Calculated properties

1. YTaO4 [P-4m2], at 10 GPa: GW (G₀W₀@LDA) calculated direct band gap 4.434 eV; vs measured: YTaO4 (C2/c) at ambient pressure: optical gap 5.0 eV (single crystal, absorption edge from Tauc plots of polarized transmittance)